{"formula": "epsilon-indium(II) selenide", "case": "+1.2% biaxial strain in the (0001) plane", "xc": "r2SCAN+D3(BJ)", "calculated direct band gap [eV]": 0.581, "observed": "unstrained InSe (P-6m2): band gap = 1.31 eV (4 K, near-band-edge photoluminescence peak)"}
{"formula": "Hf2Sn", "sg": "I4/mmm", "xc": "HISS", "calculated energy gap [eV]": 0.0}
{"formula": "Sc₆As₂PSe₃", "sg": "C2/m", "xc": "BEEF-vdW", "average DOS within approximately ±0.4 eV of the Fermi level [states/eV per atom]": 0.450}
{"formula": "BaAlSn", "sg": "P-6m2", "xc": "r2SCAN", "atomic volume [Å^3/atom]": 33}
{"formula": "NbReSe₂Te₂", "sg": "P3m1", "xc": "rVV10", "atomic volume [Å^3/atom]": 25}
{"formula": "Y₄N₂O₃", "sg": "C2/m", "xc": "HLE17", "calculated energy gap [eV]": 2.4}
{"formula": "Ag₆BiSb", "sg": "Pmm2", "xc": "r2SCAN+D4", "atomic volume [Å^3/atom]": 20}
{"formula": "MoRh₂Zn", "sg": "P4/mmm", "xc": "r2SCAN", "basal-plane resistivity scaling figure of merit (ρ_0λ) [10⁻¹⁶ Ω m²]": 7.253, "ρλ along the c-axis [10⁻¹⁶ Ω m²]": 8.458}
{"formula": "RbLaSnBr6", "sg": "P312", "case": "+2% biaxial strain in the (11-20) plane", "xc": "r2SCAN", "atomic volume [Å^3/atom]": 43}
{"formula": "Sn₂Ge₃", "sg": "Imm2", "xc": "PBEsol", "bulk modulus B [GPa]": 54}
{"formula": "BaCaAu₂Ag₂", "sg": "P-3m1", "xc": "SevenNet-l3i5 (machine-learned potential)", "atomic volume [Å^3/atom]": 27}
{"formula": "K₄ZnSb₂", "sg": "R-3m", "case": "+2% biaxial strain in the (10-10) plane", "xc": "PET-OMAD-S+D3(BJ) (machine-learned potential)", "atomic volume [Å^3/atom]": 39}
{"formula": "Zr₃GeO₈", "sg": "P-43m", "xc": "AK13", "remark": "doubtful", "harmonic mean of the directional hole effective masses [m_e]": 3.549}
{"formula": "RuCu₃Ni₂", "sg": "P3m1", "xc": "r2SCAN", "average DOS within approximately ±0.2 eV of the Fermi level [states/eV per atom]": 0.808, "spin polarization P close to the Fermi level [%]": -35.08, "largest on-site spin moment [μ_B]": 0.731}
{"formula": "Ca2Mg3La", "sg": "P4/mmm", "xc": "SevenNet-0 (machine-learned potential)", "bulk modulus B [GPa]": 26}
{"formula": "NbCoGa₂", "sg": "P4/mmm", "case": "-3% uniaxial strain along [100]", "xc": "MACE-MPA-0 (machine-learned potential)", "lowest optical phonon frequency at Γ (imaginary shown as negative) [1/cm]": 121.9}